DFT results

* Tl2PtCl6 (Fm-3m), Fe substituting for Pt, 1 in 4: HSEsol theoretical widest band gap in the vicinity of the Fermi level 2.172 eV, theoretical gap between the highest occupied and lowest unoccupied levels 0.000 eV, net spin magnetization integrated over the cell 4 μB, max. atomic spin moment m_s 3.804 μB
* HgTe (P3221), substitutional Ca impurity at the Hg site (Ca_Hg), with 16.7% calcium: HSE12 theoretical widest band gap in the vicinity of the Fermi level 1.759 eV, theoretical gap between the highest occupied and lowest unoccupied levels 1.759 eV; vs experiment: undoped HgTe (F-43m): band gap = 0 eV (a semimetal, at an unstated temperature)
* Bi4Sb2S2Te7 (P1), substitutional Cd impurity at the Bi site (Cd_Bi) (site 3 of 4), 1 in every 8 substituted: HSE06+D3(BJ) (remark: doubtful: the k-mesh, or the interpolation on it, may be too coarse) theoretical widest band gap in the vicinity of the Fermi level 0.568 eV
* SrLi2AsH (Cmcm), neutral Li interstitial (Li_i), calculated in a cell of 40 atoms: r2SCAN+rVV10 theoretical widest band gap in the vicinity of the Fermi level 1.655 eV, theoretical gap between the highest occupied and lowest unoccupied levels 0.000 eV
* Zn5Cd3S6Te2 (P3m1), substitutional P impurity at the S site (P_S) (site 2 of 6), 1 in every 18 substituted: Hartree-Fock (remark: doubtful: the run may have ended in a false, metastable or unconverged electronic or spin state) theoretical widest band gap in the vicinity of the Fermi level 4.049 eV, theoretical gap between the highest occupied and lowest unoccupied levels 0.000 eV
* Cu2BaO2 (I41/amd), substitutional Zr impurity at the Cu site (Zr_Cu), 1 in every 12 substituted: MS0 (remark: doubtful: the moment doesn't fit the electron count, so bands are partly filled on this k-mesh) theoretical widest band gap in the vicinity of the Fermi level 0.818 eV, theoretical gap between the highest occupied and lowest unoccupied levels 0.000 eV
* Na2SrO2 (P-3m1): WC theoretical widest band gap in the vicinity of the Fermi level 2.725 eV, theoretical gap between the highest occupied and lowest unoccupied levels 2.725 eV
* ZnCd2S2Te (Cm): PBEsol theoretical widest band gap in the vicinity of the Fermi level 0.487 eV, theoretical gap between the highest occupied and lowest unoccupied levels 0.487 eV
* Sn4S6SeTe (R3m), neutral S monovacancy (V_S) (site 2 of 2), calculated in a cell of 24 atoms: PBE0 theoretical widest band gap in the vicinity of the Fermi level 0.991 eV, theoretical gap between the highest occupied and lowest unoccupied levels 0.991 eV
* Al6As5Sb (R3), neutral As vacancy (site 3 of 3), 48-atom cell: TPSSh theoretical widest band gap in the vicinity of the Fermi level 1.254 eV, net spin magnetization integrated over the cell 1 μB, max. atomic spin moment m_s 0.099 μB
* Sr2SiCN4 (C2/m), substitutional B impurity at the Si site (B_Si), 1 in every 4 substituted: PBEsol+D3 theoretical widest band gap in the vicinity of the Fermi level 1.098 eV, theoretical gap between the highest occupied and lowest unoccupied levels 0.000 eV
* AlInPSb (P2221): HSE06 theoretical widest band gap in the vicinity of the Fermi level 0.939 eV, theoretical gap between the highest occupied and lowest unoccupied levels 0.939 eV